Calculated properties

At the HSE06 hybrid DFT level, BaI4 in P21/c, no. 14 shows a calculated direct gap E_g^dir of 2.32 eV.

According to HSE06 hybrid DFT, K2CdSiTe4 in I-42m has a calculated direct gap E_g^dir of 1.80 eV.

At the HSE06 hybrid DFT level, CeNBr in P4/nmm, no. 129 shows a calculated direct gap E_g^dir of 2.52 eV.

According to r2SCAN+D4, Ag2O3 in Fdd2, no. 43 (ISPIN = 1) has a calculated direct gap E_g^dir of 0.89 eV.

According to HSE06 hybrid DFT, TlHCO2 in Pnna, no. 52 has a calculated direct gap E_g^dir of 4.41 eV.

According to r2SCAN meta-GGA, GdP5 in P21/m, no. 11 has a calculated direct gap E_g^dir of 0.98 eV.

At the HSE06 hybrid DFT level, Cs2TlAsO3 in R3m shows a calculated direct gap E_g^dir of 2.48 eV.

Measurements on Li2O2 (P63/mmc) find an optical gap of 3.0 eV (powder, 295 K, UV/Vis diffuse reflectance) and a density of 2.297 g/cm³. At the HSE06 hybrid DFT level, Li2O2 in P-6m2, no. 187 shows a calculated direct gap E_g^dir of 4.73 eV and a D_calc of 2.32 g cm⁻³.